Computed values

According to r²SCAN, Hf3NbCo8 (R3m) has a bulk elastic modulus of 190 GPa. According to r²SCAN, Sc2NH (P3m1) has a bulk elastic modulus of 128 GPa. At the r2SCAN+rVV10 level, Ba5Tl2I2 (Cmce) shows a bulk elastic modulus of 20 GPa. According to r2SCAN+rVV10, Cs8Cu16PtV7Se32 (P1) has a bulk elastic modulus of 23 GPa. At the r²SCAN level, HfZr2Mn9 (P3m1) shows a bulk elastic modulus of 77 GPa. At the r²SCAN level, Cu3(AsO4)2 (copper(II) arsenate) (P-1) shows a bulk elastic modulus of 68 GPa. According to r²SCAN, Nb4CuSi (P4/mcc) has a bulk elastic modulus of 193 GPa. At the r2SCAN+rVV10 level, ReC4O4Cl (P21/c) shows a bulk elastic modulus of 14 GPa. At the GGA-PBEsol level, La3Co4Si4 (I-43m) shows a bulk elastic modulus of 126 GPa. According to GGA-PBEsol, BiSc2O2 (I4/mmm) has a bulk elastic modulus of 85 GPa. At the r²SCAN level, MgBeSn2P4 (I-4) shows a bulk elastic modulus of 70 GPa. At the r2SCAN+U level, Cu3VO6 (Cmc21) shows a bulk elastic modulus of 59 GPa. According to r2SCAN+rVV10, MgBe2Se3 (Cmc21) has a bulk elastic modulus of 69 GPa. At the r²SCAN level, YCrO4F (C2/m) shows a bulk elastic modulus of 77 GPa. At the r2SCAN+rVV10 level, Ba2ZnTeO6 (C2/m) shows a bulk elastic modulus of 121 GPa. When Ba2ZnTeO6 (12-layer polytype, R-3m) is measured, the bulk modulus is 108 GPa (powder, synchrotron X-ray diffraction in a diamond anvil cell with neon). According to r²SCAN, ZrNF (zirconium nitride fluoride) (R-3m) has a bulk elastic modulus of 184 GPa. According to r²SCAN, Ni2Pt3 (P-1) has a bulk elastic modulus of 226 GPa. According to r2SCAN+rVV10, BaHgS2 (Pmc21) has a bulk elastic modulus of 42 GPa. At the r²SCAN level, Sr5Ta4O15 (P-3m1) shows a bulk elastic modulus of 137 GPa. At the r²SCAN level, SrCa2Cu2 (Cmc21) shows a bulk elastic modulus of 24 GPa. According to r2SCAN+rVV10, BaCuBi (P63/mmc) has a bulk elastic modulus of 45 GPa. At the r2SCAN+rVV10 level, MgZnSn2As4 (I-4) shows a bulk elastic modulus of 60 GPa. At the r²SCAN level, Rh7Zn (Fm-3m) shows a bulk elastic modulus of 259 GPa. At the r²SCAN level, Sc3MnC4 (Immm) shows a bulk elastic modulus of 167 GPa.